DFT results

When the (001) surface of Ruddlesden-Popper Ba2SnO4 (space group I4/mmm) (19.8 Å film) is calculated with PW91 (remark: doubtful: it includes the strain energy of another functional's geometry), the surface energy γ is 0.40 J/m². We ran GGA-PBE on the ZrHf$_4$C$_5$ (110) surface (space group C2/m) (9.3 Å film) and found that its work function Φ is 3.64 eV. When the hafnium titanate (010) surface (space group Pc) (5.3 Å film) is calculated with LAK (remark: doubtful: it includes the strain energy of another functional's geometry), the surface energy γ is 0.75 J/m². We ran rSCAN on InCl (space group Cmcm) (remark: doubtful: it includes the strain energy of another functional's geometry) and found that its formation enthalpy is -0.96 eV per atom. In the lab, InCl (cubic, P213) shows a formation enthalpy of -186 kJ/mol, or -0.964 eV/atom. We ran PW91 on Ru2Al3 (space group I4/mmm) and found that its DOS near E$_F$ (about ±0.4 eV) is 0.310 states/eV per atom. When the AlGa$_2$AsSb$_2$ (100) surface (space group Imm2) (4.3 Å film) is calculated with PBE+D3(BJ), the calculated minimum direct band gap is 0.864 eV. We ran r2SCAN+rVV10 on a 2D sheet of alpha-tin monoxide (1 layer) and found that its calculated minimum direct band gap is 3.600 eV. In experiments on bulk SnO (P4/nmm), the smallest direct gap is 2.27 eV. When the 4H hexagonal silver (0001) surface (7.0 Å film) is calculated with r²SCAN, the average distance from each atom to its closest neighbor is 2.879 Å, the film thickness t from the outermost nuclear positions is 4.680 Å and the minimum interatomic distance is 2.879 Å. When ZrSiO4 (space group Cmmm) is calculated with SevenNet-l3i5 (machine-learned potential), the shear modulus (VRH average) is 120.2 GPa and the isotropic Young's modulus in the Voigt–Reuss–Hill (VRH) scheme is 310.2 GPa. Experimentally, ZrSiO4 (zircon, I41/amd) has a shear modulus of 108.92 GPa (single crystal, 298 K, Hill average from single-crystal elastic constants, ultrasonic pulse) and a Young's modulus of 165 GPa (ceramic, 298 K). When a film with its surfaces parallel to the (111) planes of cobalt disilicide (about 12 Å thick, with W for the outermost Si) is calculated with WC, the DOS near E$_F$ (about ±0.2 eV) is 0.540 states/eV per atom and the maximum site-projected spin moment is 0.000 Bohr magnetons. When the (010) surface of Ag4GeCS6 (space group Cm) (11.8 Å film) is calculated with r²SCAN, the EA is 4.78 eV. When Al$_3$In$_2$Sb$_5$ (space group R3m) is calculated with GGA-PBE, the unit cell dimension a is 4.514 Å, the lattice parameter c is 55.34 Å, the ρ is 4.690 g/cc, the average distance from each atom to its closest neighbor is 2.725 Å and the minimum interatomic distance is 2.685 Å. When Ta2MoReS8 (space group Cm) is calculated with r2SCAN+rVV10 (remark: doubtful), the DOS near E$_F$ (about ±0.4 eV) is 0.236 states/eV per atom. When stishovite (silica) (space group P4$_2$/mnm) is calculated with AM05, the calculated minimum direct band gap is 4.996 eV. In the lab, it shows an optical gap of 8.75 eV (single crystal, 290 K, optical absorption threshold). When the MnP-type zirconium monotelluride (100) surface (14.8 Å film) is calculated with MACE-MPA-0 (machine-learned potential), the surface energy γ is 1.10 J/m². We ran PBE+D3(BJ) on a 2D sheet of WMoSe$_4$ (space group C2/m) (1 layer) and found that its ionisation energy is 5.17 eV. When a neutral Al vacancy (site 2 of 3) in GaAlP2 (space group P3m1) (36-atom cell, from the pure elements) is calculated with vdW-DF-cx (remark: doubtful: it includes the strain energy of another functional's geometry), the E$_f$ is 4.60 eV. When Pb$_3$Sn$_2$Ge$_3$Te$_2$Se$_6$ (space group Cm) is calculated with LDA (remark: doubtful: it includes the strain energy of another functional's geometry), the energy of mixing ΔE$_{mix}$ (reference states: SnGe$_3$TeSe$_3$ and SnPb$_3$TeSe$_3$, both in space group Pm) is 34.42 meV atom⁻¹. We ran GGA-PBEsol on a Sb substitutional on Te in α-germanium telluride (space group R3m) (1 in 16) and found that its ΔE$_{sub}$ is 0.63 eV. When a S substitutional on Sb in AlGaSb$_2$ (space group P$\bar{4}$m2) (1 in 16) is calculated with PBE+D3(BJ), the calculated gap between the highest occupied and lowest unoccupied levels is 0.000 eV. When the TiTaC$_2$ (110) surface (space group P4/mmm) (4.4 Å film) is calculated with GGA-PBEsol, the work function Φ is 3.61 eV. When a neutral missing Zn atom (site 2 of 2) in Zn$_5$C$_2$Te (space group P31m) (under -2% of biaxial strain in the (0001) plane (on the ordered crystal's own axes), 24-atom cell, from the pure elements) is calculated with LAK (remark: doubtful: it includes the strain energy of another functional's geometry), the E$_f$ is 2.06 eV. When a N substitutional on O (next to 2 W) in WZrK$_2$O$_6$ (space group P4/mmm) (16.7% N) is calculated with GGA-PBEsol (remark: doubtful), the DOS near E$_F$ (about ±0.4 eV) is 0.376 states/eV per atom. When a Cu substitutional on Mg (4-fold site) in inverse spinel magnesium orthostannate (space group Imma) (1 in 8) is calculated with GGA-PBE, the unit cell dimension a is 6.112 Å, the lattice parameter b is 6.289 Å, the lattice parameter c is 8.698 Å, the doped-site bond distance d$_{avg}$, averaged over the 4 nearest neighbours is 2.034 Å and the relative variation of the volume per atom is 0.029 %.